DFT results

formula, symmetry, case, observed, theory, remark, result
rhombohedral K2Co3ZrF12, "R-3m, No. 166", -, -, PBE+U, -, formation energy per atom -2.99 eV/atom
CuAu-ordered Ga0.5Al0.5As, -, "biaxially strained by -1.5% in the (001) plane, cell otherwise fixed", -, PBEsol+D3, -, mh* (harmonic average over directions) 0.146 m_e
LiGaSSe, -, "2D slab, at the lattice parameters of InGaSSe", -, PBE, doubtful, ionization potential 5.81 eV
monoclinic ordered Zn0.25Cd0.75S, "Cm, No. 8", +3% uniaxial strain parallel to [001], -, PBEsol, -, average volume per atom 23.4 A^3/atom
Mo2C, Pbcn, at 7.5 GPa, -, PBE, -, average volume per atom 12.3 A^3/atom
hcp Mg, -, -, volume 23.79 Å³/atom (diffraction), PBEsol, -, average volume per atom 22.5 A^3/atom
InAlO3, R32, "+2% biaxial strain in the (10-10) plane, other dimensions held", -, HSE06@PBE, -, calculated band gap 3.91 eV
rhombohedral MnSe, "R-3m, No. 166", -, "MnSe (cubic, Fm-3m): density 5.59 g/cm³ (288 K)", PBEsol, -, lattice parameter along the a axis 3.752 angstrom; cell parameter along the c axis 9.150 angstrom; density ρ 5.979 g/cm3; nearest-neighbor distance averaged over all atoms 2.649 angstrom; minimum first-shell distance around Se 2.649 angstrom; maximum first-shell bond length around selenium 2.649 angstrom
hexagonal MgSn3, "P63/mmc, No. 194", -, -, PBEsol, -, softest optical mode frequency at q = 0 (negative if unstable) 28.26 cm^-1
rhombohedral ordered LiTa0.5Nb0.5O3, "R-3, No. 148", under biaxial strain of +1.2% in the (0001) plane, -, MACE-MPA-0 (machine-learned potential), -, average volume per atom 11.2 A^3/atom
rhombohedral In6CrO12, "R-3, No. 148", -, -, CHGNet 0.3.0 (machine-learned potential), -, softest optical mode frequency at q = 0 (negative if unstable) -136.6 cm^-1
LaScO3, P3m1, -, -, rSCAN, -, mh* (harmonic average over directions) 1.984 m_e
tetragonal Cu2PbPAs, "P4mm, No. 99", -, -, LDA, -, average volume per atom 19.8 A^3/atom
hexagonal FeVN2Cl2, "P-6m2, No. 187", -2% uniaxial strain parallel to [1-100], -, rev-vdW-DF2, -, mean transverse strain ε_trans 0.547 %
In2AlP3, P3m1, -, -, B3LYP, -, calculated lowest direct bandgap 2.452 eV
Li6CdZn, R-3m, -, -, MACE-MPA-0 (machine-learned potential), -, average volume per atom 17.7 A^3/atom
PtCo2NiB4, Pm, -0.5% biaxial strain in the (100) plane, -, PET-OMat-S (machine-learned potential), -, E_strain 0.468 meV atom⁻¹; average of the two in-plane principal stresses (tension taken as positive) -1.771 GPa
WMo3Se2Te6, Pm, -0.5% biaxial strain in the (001) plane, -, rev-vdW-DF2, -, maximum first-shell bond length around selenium 2.559 angstrom; out-of-plane strain normal to (001) 0.242 %
orthorhombic Nb3MoO8, "Cmmm, No. 65", under biaxial strain of -1% in the (100) plane, -, PBEsol, doubtful, average volume per atom 11.3 A^3/atom
Pd2NiSn, Pmmn, -, -, PBEsol, -, formation energy per atom -0.39 eV/atom
tetragonal Ca4ZnO5, "I4/mmm, No. 139", -3% uniaxial strain parallel to [001], -, PBE, -, mean transverse strain ε_trans 0.841 %
orthorhombic Ag3Cu2NiSn2, "Pmm2, No. 25", -, -, r2SCAN, -, maximum first-shell bond length around copper 3.063 angstrom
trigonal NbSSe, "P3m1, No. 156", "biaxially strained by +2.4% in the (0001) plane, cell otherwise fixed", -, PBE+D3(BJ), -, nearest-neighbor distance averaged over all atoms 2.536 angstrom; minimum first-shell distance around S 2.478 angstrom; maximum first-shell bond length around sulfur 2.498 angstrom
2H-WSe2, "P63/mmc, No. 194", under biaxial strain of +2.4% in the (0001) plane, unstrained WSe2 (P63/mmc): volume 20.15 Å³/atom (diffraction), r²SCAN+rVV10, -, average volume per atom 21.4 A^3/atom